Within PBEsol, a neutral oxygen interstitial in wurtzite magnesium oxide (36-site supercell, μ_Mg at the Mg-rich limit) is found to have an E_form of 6.72 eV.

monoclinic silver telluride was studied in PBE, where its lattice parameter a equals 8.016 Å, its lattice parameter b equals 4.530 Å, its unit cell dimension c equals 9.125 Å, its density equals 8.105 g/cm^3, its average nearest-neighbor distance equals 2.880 Å and its angle β between the conventional lattice vectors a and c equals 121.9 °. When it is measured, a = 8.162, b = 4.467, c = 8.973 Å (monoclinic beta phase, P21/c setting, on the paper's own axes) and the density is 8.5 g/cm³ (hessite).